Task: estimate the r2SCAN result for YMn2PN (space group Cmcm).
Answer: cell volume per atom 13 Å^3/atom

Task: estimate the PBEsol result for W3P2N (space group P-62c).
Answer: cell volume per atom 13 Å^3/atom

Task: estimate the r2SCAN result for paramontroseite VO2 (space group Pnma).
Answer: cell volume per atom 11 Å^3/atom
Measurements on it find a volume of 11.21 Å³/atom (diffraction).

Task: estimate the PET-OMat-S (machine-learned potential) result for Pt4Cu3Al3 (space group P3m1).
Answer: cell volume per atom 16 Å^3/atom

Task: estimate the HSE06 result for In3GaAs4 (space group Pm-3m).
Answer: cell volume per atom 22 Å^3/atom

Task: estimate the mBEEF result for Zr2TiSiO8 (space group Pm).
Answer: cell volume per atom 12 Å^3/atom

Task: estimate the GFN1-xTB (tight binding) result for InAl2GaAs2P2 (space group Pmm2).
Answer: cell volume per atom 23 Å^3/atom

Q: What does HSE06 give for HfZrIr2Ni2 (space group Pm)?
A: The cell volume per atom is 16 Å^3/atom.

Q: What does PET-OMat-S (machine-learned potential) give for Zr2Nb2BiSb (space group Cmcm)?
A: The cell volume per atom is 22 Å^3/atom.

Q: What does MACE-MPA-0 (machine-learned potential) give for AuSn2Bi (space group R3m)?
A: The cell volume per atom is 28 Å^3/atom.

Q: What does PET-OMat-S (machine-learned potential) give for Y4ScAs5 (space group I4/m)?
A: The cell volume per atom is 24 Å^3/atom.

Q: What does PBEsol give for BaVNiP2 (space group I-4m2)?
A: The cell volume per atom is 19 Å^3/atom.